{"compound": "Ga2Al3N5", "space_group": "Imm2, orthorhombic", "system": "+6.75% shear strain between [001] and [100]", "method": "hybrid DFT (HSE06)", "calculated direct gap E_g,dir [eV]": 4.182, "E_strain [meV per atom]": 27.67, "shear stress τ [GPa]": 12.19, "expt.": "Ga2Al3N5 (alloy, P63mc): band gap = 5.0 eV (film, 10 K, band-edge photoluminescence peak)"}
{"compound": "YScSe2O6F2", "space_group": "Pm, monoclinic", "system": "+1.6% biaxial strain in the (010) plane, other dimensions held", "method": "DFT (r2SCAN)", "calculated direct gap E_g,dir [eV]": 4.208}
{"compound": "C6Cl2N2S4", "space_group": "P2_1/c, monoclinic", "system": "+1.2% biaxial strain in the (001) plane", "method": "DD-PBE0", "calculated direct gap E_g,dir [eV]": 2.149}
{"compound": "SnGeS2Se2", "space_group": "Cm, monoclinic", "method": "HSE06+D3", "calculated direct gap E_g,dir [eV]": 1.276}
{"compound": "NaRhS2", "space_group": "R-3m", "method": "hybrid DFT (HSE06)", "calculated direct gap E_g,dir [eV]": 2.175}
{"compound": "SrSn2Se3", "space_group": "Immm, orthorhombic", "method": "HSE03", "calculated direct gap E_g,dir [eV]": 1.059}
{"compound": "RbAsF4", "space_group": "C2, monoclinic", "method": "hybrid DFT (HSE06)", "calculated direct gap E_g,dir [eV]": 6.305}
{"compound": "Ca2Ag2ZrSe4S", "space_group": "Cm, monoclinic", "method": "evGW@r²SCAN", "calculated direct gap E_g,dir [eV]": 1.636}